[DFT (r2SCAN)] orthorhombic tungsten phosphide WP2 (Cmc2_1, orthorhombic), +2% biaxial strain in the (100) plane (remark: without LO-TO splitting): top optical phonon = 514 cm-1; vs observed: unstrained WP2 (Cmc21): highest zone-centre phonon 550 cm⁻¹ (single crystal, Raman scattering)
[DFT (PBEsol)] orthorhombic AlBGa3P5 (Imm2, orthorhombic) (remark: doubtful): static permittivity = 12.5
[BEEF-vdW] tetragonal AgCuGa4 intermetallic (P4/mmm, tetragonal): volume = 19.3 Å³/atom
[PET-OMat-S (machine-learned potential)] Ni2In-type F2Sr: volume = 14.8 Å³/atom; vs observed: F2Sr (Fm-3m): volume 16.26 Å³/atom (diffraction)
[AM05+SOC] tetragonal PdNi2Al intermetallic (P4/mmm, tetragonal): net moment = 0.15 μB/atom
[BEEF-vdW] trigonal W2Cu intermetallic (P-3m1, trigonal): resistivity times mean free path, ρλ (in the basal plane) = 11.32 10⁻¹⁶ Ω m², resistivity times mean free path, ρλ (along c) = 7.170 10⁻¹⁶ Ω m²
[DFT (PBEsol)] cubic lithium titanium ruthenium phosphide LiTiRuP (F-43m, cubic): static permittivity = 35.0
[DFT (PBEsol)] Hf2C (R-3m) (remark: without LO-TO splitting): top optical phonon = 609 cm-1
[DFT (PBEsol)] tetragonal GeNbSi3W (P4/mmm, tetragonal): density of states within about 0.4 eV of the Fermi level = 0.254 states/eV per atom, shear modulus (Hill average) = 161.6 GPa, Young's modulus (Hill average) = 381.0 GPa, elastic constant C11 = 330.4 GPa, elastic constant C12 = 142.2 GPa, elastic constant C13 = 99.96 GPa
[DFT (r2SCAN)] Mg2AuNi (P4/mmm): density = 8.083 g/cm³, mean distance to the nearest neighbour = 2.737 Å, lattice constant a = 4.281 Å, lattice constant c = 3.411 Å, mean distance from the Au site to its 14 nearest neighbours = 2.916 Å
[PBEsol+SOC] NiRhCo8 (P4/m): net moment = 1.49 μB/atom
[DFT (r2SCAN)] rhombohedral AsIn7P6 (R3m, rhombohedral): hole mass (harmonic mean over directions) = 0.181 m_e
[DFT-LDA] TaP (Pnma): volume = 15.5 Å³/atom
[evGW0@r²SCAN] rhombohedral AlCdSbSe (R3m, rhombohedral), -1% biaxial strain in the (0001) plane: computed smallest direct gap = 1.521 eV
[r²SCAN+SOC] orthorhombic hafnium zirconium boride HfZrB4 (Pmmm, orthorhombic): density of states within about 0.2 eV of the Fermi level = 0.090 states/eV per atom
[DFT (r2SCAN)] orthorhombic AgAu intermetallic (Pmma, orthorhombic): density = 14.51 g/cm³, mean distance to the nearest neighbour = 2.871 Å, lattice constant a = 4.804 Å, lattice constant b = 2.871 Å, lattice constant c = 5.060 Å, mean distance from the Ag site to its 12 nearest neighbours = 2.911 Å
[PET-MAD-S 1.6 (machine-learned potential)] monoclinic As2BIn3N2 (Cm, monoclinic) (remark: without LO-TO splitting): top optical phonon = 860 cm-1
[DFT (r2SCAN)] tetragonal MoRu4Al3 intermetallic (P4/mmm, tetragonal): lowest optical phonon at the zone centre (negative if imaginary) = 155.4 cm⁻¹
[hybrid DFT (HSE06)] ordered chalcopyrite P2SnZn, +2% biaxial strain in the (001) plane: computed band gap = 1.55 eV; vs observed: P2SnZn (chalcopyrite, I-42d): band gap 1.45 eV (300 K, direct, undoped)
[CAM-B3LYP] K3In2Br5 (I4/mmm), +2.25% shear strain between [110] and [001] (remark: without LO-TO splitting): top optical phonon = 135 cm-1
[MEAM (force field)] VPt3 (Pm-3m), -3% uniaxial strain along [001]: lowest optical phonon at the zone centre (negative if imaginary) = 129.6 cm⁻¹
[hybrid DFT (HSE06)] orthorhombic Cu3S2TaTe2 (Cmm2, orthorhombic): computed band gap = 1.95 eV
[DFT (PBEsol)] Cs2AuInH6 (Cm): bulk modulus = 8 GPa
[DFT (PBEsol)] tetragonal TiNbMoZn intermetallic (P4mm, tetragonal): computed band gap = 0.00 eV